Calculated properties

According to PBE force theorem, the manganese iron boride Mn₃Fe₂B₂ (C2/c, No. 15) (transition: Curie) has a Curie–Weiss temperature from the magnetic force theorem of 481 K.
At the r2SCAN level, the titanium tungsten carbide TiW₄C₅ (R3m, No. 160) shows a rigidity modulus of 253 GPa and an elastic modulus of 620 GPa.
At the r2SCAN level, the lithium tin arsenide LiSn₂As₂ (R-3m, No. 166) shows a net spin moment of 0.00 μB per atom.
According to r2SCAN0, the lithium beryllium fluoride LiBeF₃ (C2/c, No. 15) has a volume per atom of 9.3 Å^3/atom.
At the r2SCAN+U level, the radium bismuth manganese fluoride Ra₃BiMnF₅ (P4/nmm, No. 129) shows a net spin moment of 0.00 μB per atom.
According to r2SCAN, intermetallic U₂Fe₂Sn (P4/mbm, No. 127) (ISPIN = 1) has a K_0 of 164 GPa.
According to r2SCAN+rVV10, the tin bromide SnBr₂ (I4₁/amd, No. 141) has a calculated lowest direct bandgap of 1.38 eV. Experiment gives SnBr2 (Pnma) a band gap of 3.4 eV (powder, 300 K, diffuse reflectance).
According to r2SCAN, intermetallic YCo₂NiZn₂ (P6/mmm, No. 191) has a ρ_calc of 7.42 g/cm^3, an E_compound − E_competing phases of 90 meV per atom, a cohesive energy of the solid of 3.73 eV/atom and a D(E_F) of 0.55 per eV per atom.